LAK predicts that K4CdAs2 (R-3m) (at 6 GPa) has a mean atomic volume of 31.2 Å3/atom. Measurements on K4CdAs2 (R-3m) at ambient pressure find a volume of 38.42 Å³/atom (diffraction). OFR2 predicts that A15 Nb<sub>3</sub>Si has a mean atomic volume of 16.3 Å3/atom. As measured, Nb3Si (Pm-3m) has a volume of 18.79 Å³/atom (diffraction).